Calculated properties

## tetragonal aluminum telluride Al<sub>2</sub>Te<sub>3</sub> (space group I4<sub>1</sub>md)
mBEEF results
cell volume per atom: 36.6 Å³ per atom

## ferberite (FeWO<sub>4</sub>)
CHGNet 0.3.0 (machine-learned potential) results
cell volume per atom: 11.9 Å³ per atom
lab value: volume = 11.66 Å³/atom (diffraction)

## SbGaF6 (space group R-3)
r2SCAN+D3(BJ) results
effective mass of electrons: 0.68 mₑ

## Na6CdSn2 (space group C2/m), -3% biaxial strain in the (100) plane, other dimensions held
r2SCAN results
density of states within about 0.2 eV of the Fermi energy: 0.105 states/eV per atom
E<sub>strained</sub> − E<sub>unstrained</sub>: 8.652 meV atom⁻¹
mean in-plane stress σ<sub>∥</sub> (positive = tensile): -1.502 GPa

## BiAlPAs (space group Cm)
GW (G0W0@r2SCAN) results
computed minimum direct energy gap: 1.152 eV

## tetragonal rubidium cobalt fluoride RbCoF<sub>3</sub> (space group P4/mmm)
optB86b-vdW results
ΔH<sub>f</sub>: -2.30 eV/atom

## cubic WIrCu<sub>4</sub> intermetallic (space group F-43m)
PBEsol results
computed band gap: 0.00 eV

## hexagonal TaCo<sub>3</sub> intermetallic (space group P6<sub>3</sub>/mmc)
EAM (force field) results
Hill-averaged shear modulus G<sub>H</sub>: 78.61 GPa
Hill-averaged Young's modulus: 211.7 GPa
elastic constant C<sub>11</sub>: 346.2 GPa
elastic constant C<sub>12</sub>: 189.9 GPa
elastic constant C<sub>13</sub>: 162.3 GPa
elastic constant C<sub>33</sub>: 347.2 GPa

## rhombohedral Sr<sub>2</sub>BiSbO<sub>6</sub> (space group R-3)
HLE17 results
computed band gap: 2.66 eV

## Pb3SnSe2Te2 (space group P4/mmm), -1.5% uniaxial strain along [110]
r2SCAN results
a-axis lattice constant: 4.432 Å
lattice constant c: 12.72 Å
density: 7.665 g/cm³
average nearest-neighbor distance ⟨d<sub>NN</sub>⟩: 3.109 Å
minimum distance from Te to its nearest neighbors: 3.109 Å
longest Te bond length in the first coordination shell: 3.191 Å

## orthorhombic Cu<sub>2</sub>CdSiTe<sub>4</sub> (space group Aem2)
r2SCAN results
bulk modulus B: 49 GPa

## ReVSn$_2$S$_8$ (space group Imm2, No. 44)
r2SCAN+D3(BJ) results
min. optical phonon freq. at Γ (imag. as negative): 29.77 cm^-1

## rhombohedral titanium chromium germanide Ti<sub>3</sub>CrGe<sub>4</sub> (space group R-3m)
PBEsol results
density: 6.406 g/cm³
average nearest-neighbor distance ⟨d<sub>NN</sub>⟩: 2.550 Å
a-axis lattice constant: 3.961 Å
lattice constant c: 27.82 Å
avg. NN distance at the Ge site (6 neighbors): 2.566 Å

## tetragonal Ti<sub>2</sub>VAu intermetallic (space group P4<sub>2</sub>/mmc)
vdW-DF3-opt1 results
cell volume per atom: 15.3 Å³ per atom

## hexagonal NbCo<sub>2</sub> intermetallic (space group P6<sub>3</sub>/mmc), -1.5% [0001] uniaxial strain
WC results
computed band gap: 0.00 eV
lab value: unstrained NbCo2 (MgCu2 type, Fd-3m): band gap = 0 eV (a metal, no gap)

## Cd3PbS4 (space group Pm-3m)
PET-MAD-S 1.6 (machine-learned potential) results
cell volume per atom: 21.8 Å³ per atom

## 9R-BaGeO3 (space group R-3m)
SevenNet-0 (machine-learned potential) results
ΔH<sub>f</sub>: -2.22 eV/atom

## TiWPd2Si2 (space group P21/m), on the lattice of TiWNi2Si2
LAK results
density of states within about 0.4 eV of the Fermi energy: 0.487 states/eV per atom

## hexagonal NaGaSbH (space group P6<sub>3</sub>mc)
SevenNet-l3i5 (machine-learned potential) results
remark: without LO-TO splitting
highest phonon wavenumber at q = 0 (without LO–TO splitting): 1235 cm^-1

## orthorhombic lanthanum scandium arsenide LaSc<sub>3</sub>As<sub>4</sub> (space group Cmmm)
PET-OMat-S (machine-learned potential) results
Hill-averaged shear modulus G<sub>H</sub>: 43.11 GPa
Hill-averaged Young's modulus: 108.7 GPa
Voigt-Reuss-Hill Poisson ratio ν<sub>VRH</sub>: 0.261
longitudinal sound speed in the polycrystalline material: 5.069 km/s
transverse wave speed c<sub>T</sub> in a polycrystalline solid: 2.884 km/s
elastic Debye temperature θ<sub>D</sub>: 335.8 K

## LaGaO3 (space group Imma)
HSE12 results
cell volume per atom: 11.7 Å³ per atom
lab value: LaGaO3 (Pnma): volume = 11.78 Å³/atom (diffraction)

## orthorhombic MoRh<sub>5</sub> intermetallic (space group Cmmm)
r2SCAN results
density of states within about 0.2 eV of the Fermi energy: 0.758 states/eV per atom
Hill-averaged shear modulus G<sub>H</sub>: 158.4 GPa
Hill-averaged Young's modulus: 400.4 GPa
Voigt-Reuss-Hill Poisson ratio ν<sub>VRH</sub>: 0.264
longitudinal sound speed in the polycrystalline material: 6.388 km/s
transverse wave speed c<sub>T</sub> in a polycrystalline solid: 3.618 km/s

## tetragonal Nb<sub>5</sub>CuAl<sub>4</sub> intermetallic (space group P4/mmm), +0.8% (110) biaxial strain
r2SCAN results
density of states within about 0.2 eV of the Fermi energy: 0.551 states/eV per atom
E<sub>strained</sub> − E<sub>unstrained</sub>: 0.312 meV atom⁻¹
mean in-plane stress σ<sub>∥</sub> (positive = tensile): 0.467 GPa

## cubic Sc<sub>2</sub>GeSe<sub>4</sub> (space group Fd-3m)
SevenNet-0 (machine-learned potential) results
ΔH<sub>f</sub>: -1.24 eV/atom